DFT results

r²SCAN gives GaGd₇Mo₁₂O₄₈ in #8 an average volume per atom of 17.0 Å^3/atom.
r²SCAN+rVV10 predicts that Al₅Au₃Zr₂ in #36 has an average volume per atom of 17.5 Å^3/atom.
r²SCAN gives Sc4CoNi2 in R-3m an average volume per atom of 17.4 Å^3/atom.
r²SCAN+U predicts that ordered Ba₀.₈₇₅Sr₀.₁₂₅NiF₄ in #1 has an average volume per atom of 14.4 Å^3/atom.
GGA-PBEsol predicts that Cu₄YZn₂ in #139 has an average volume per atom of 14.2 Å^3/atom.
r²SCAN gives Ba₈CrNb₇O₂₈ in #8 an average volume per atom of 20.1 Å^3/atom.
r²SCAN+rVV10 gives GaKTe₂ in #43 an average volume per atom of 35.6 Å^3/atom.
r²SCAN gives MgTiRh in P4/nmm an average volume per atom of 16.2 Å^3/atom.
r²SCAN gives Y6Bi17RhO36 in P1 an average volume per atom of 17.0 Å^3/atom.
Experiment gives O12WY6 (R-3) a volume of 13.45 Å³/atom (diffraction). HSE gives O₁₂WY₆ in #148 an average volume per atom of 13.4 Å^3/atom.
GGA-PBEsol predicts that NbP in #109 has an average volume per atom of 15.6 Å^3/atom.
r²SCAN+rVV10 gives Mg5CdS6 in P31m an average volume per atom of 22.9 Å^3/atom.
r²SCAN gives Fe₂Si₂Th in #139 (spin-paired calculation) an average volume per atom of 15.6 Å^3/atom.
r²SCAN predicts that AgNiTi₄ in #123 has an average volume per atom of 15.8 Å^3/atom.
r²SCAN gives N₂TaW in #187 an average volume per atom of 10.5 Å^3/atom.
r²SCAN+rVV10 predicts that Au₂S₂SnTe in #44 has an average volume per atom of 26.3 Å^3/atom.
r²SCAN predicts that InNi₂O₄ in #227 has an average volume per atom of 10.9 Å^3/atom.
r²SCAN gives Bi₅Ti₁₀V in #97 an average volume per atom of 19.4 Å^3/atom.
Experimentally, InS2Tl (P63/mmc) has a volume of 23.63 Å³/atom (diffraction). r²SCAN+rVV10 gives InS₂Tl-III an average volume per atom of 23.7 Å^3/atom.
In experiments on Ga2Zr (Cmmm), the volume is 17.69 Å³/atom (diffraction). BEEF-vdW gives Ga₂Zr in #141 an average volume per atom of 18.2 Å^3/atom.
r²SCAN predicts that InY₃ in #221 has an average volume per atom of 29.0 Å^3/atom.
r²SCAN gives OTi₃₆ in #164 (spin-paired calculation) an average volume per atom of 16.9 Å^3/atom.
r²SCAN predicts that LaCo4Ni in P-6m2 has an average volume per atom of 14.5 Å^3/atom.
HSE predicts that CrO₃Tb in #62 has an average volume per atom of 10.9 Å^3/atom.